Computed values

At the HSE06 level, RhV in Cmmm, #65 (under uniaxial strain of +1.6% in the [001] direction) shows a volume of 13 Å³/atom. As measured, unstrained RhV (P4/mmm) has a volume of 13.58 Å³/atom (diffraction). At the r²SCAN level, NbVRuC in P-3m1 shows a volume of 13 Å³/atom. According to GGA-PBEsol, IrRuO4 in Cmmm (1 + 1 superlattice) has a volume of 10 Å³/atom. According to HSE12, Sn4Ni2Pd in R-3m, #166 (at 4 gigapascals) has a volume of 18 Å³/atom. At the GGA-PBEsol level, MoZr2N in Immm, #71 shows a volume of 16 Å³/atom. At the rMS-RPBEl level, aluminum selenide (Al2Se3) in I4_1md, #109 shows a volume of 29 Å³/atom. In the lab, Al2Se3 (Cc) shows a volume of 24.63 Å³/atom (diffraction). At the GGA-PBEsol level, Ga6ZnCa in P4/mmm, #123 shows a volume of 18 Å³/atom. At the GGA-PBEsol level, Sn2YMg in P4/mmm, #123 shows a volume of 24 Å³/atom. According to LDA, GaIn4P5 in I-4, #82 (under uniaxial strain of -1.5% in the [100] direction) has a volume of 24 Å³/atom. At the MACE-MPA-0 (machine-learned potential) level, TaSi3CGe3 in R3m, #160 shows a volume of 19 Å³/atom. According to MACE-MPA-0 (machine-learned potential), Sn2Ni3Ag2 in R-3m, #166 has a volume of 16 Å³/atom. At the PET-OMAD-S (machine-learned potential) level, AlInSe2 in C2/c, #15 shows a volume of 25 Å³/atom. At the PET-OMat-S (machine-learned potential) level, Sr2CuPbTe4 in P2/m shows a volume of 34 Å³/atom. At the GGA-PBEsol level, In7P2As2Sb3 in R3m, #160 (under uniaxial strain of +2.4% in the [0001] direction) shows a volume of 30 Å³/atom. At the HISS level, Cu3Mo in Pmmn, #59 shows a volume of 13 Å³/atom. According to SCAN+rVV10, Ni3Ta in Fmmm, #69 has a volume of 12 Å³/atom. As measured, Ni3Ta (Pmmn) has a volume of 12.34 Å³/atom (diffraction). According to rVV10, As2S3 in Pmn21 has a volume of 27 Å³/atom. Experiment gives As2S3 (P21/c) a volume of 23.14 Å³/atom (diffraction). According to LDA, In3AuP2Te2 in P-4m2, #115 has a volume of 28 Å³/atom. According to GGA-PBEsol, NbWC2 in Pmm2, #25 has a volume of 11 Å³/atom. According to r²SCAN, La2Y2PSbBi2 in P2/m, #10 (+2.4% biaxial strain parallel to (100)) has a volume of 32 Å³/atom. At the GGA-PBEsol level, TlRbO2 in R-3m, #166 shows a volume of 17 Å³/atom. At the GGA-PBEsol level, Ga4Se3S5 in P1, #1 shows a volume of 22 Å³/atom. According to LC-ωPBE+SOC, bixbyite yttrium oxide has a volume of 15 Å³/atom. Measurements on it find a volume of 14.90 Å³/atom (295 K, diffraction). At the PET-OMat-S (machine-learned potential) level, FeLaF6 in Fm-3m, #225 (+1.6% biaxial strain parallel to (110)) shows a volume of 20 Å³/atom. At the r²SCAN level, AuTa2 in I4/mcm, #140 shows a volume of 18 Å³/atom. At the r²SCAN level, MnFeIr2 in I-4m2 shows a volume of 14 Å³/atom. According to GGA-PBEsol, bronze-phase titanium dioxide (under uniaxial strain of +1.5% in the [001] direction) has a volume of 12 Å³/atom. In experiments on unstrained TiO2 (P42/mnm), the volume is 10.40 Å³/atom (diffraction). According to PET-OMat-S (machine-learned potential), ZnNiTi4 in P4/mmm, #123 has a volume of 15 Å³/atom. At the r²SCAN level, ZnRb2O2 in Ibam, #72 shows a volume of 19 Å³/atom. When ZnRb2O2 (P21/c) is measured, the volume is 21.15 Å³/atom (diffraction). At the r²SCAN level, Pb6SeTe5 in C2/m, #12 shows a volume of 34 Å³/atom. At the GGA-PBEsol level, Al2VF4 in I4/mmm, #139 (remark: doubtful) shows a volume of 17 Å³/atom. According to rSCAN, MgK2ZnF6 in Fm-3m has a volume of 13 Å³/atom.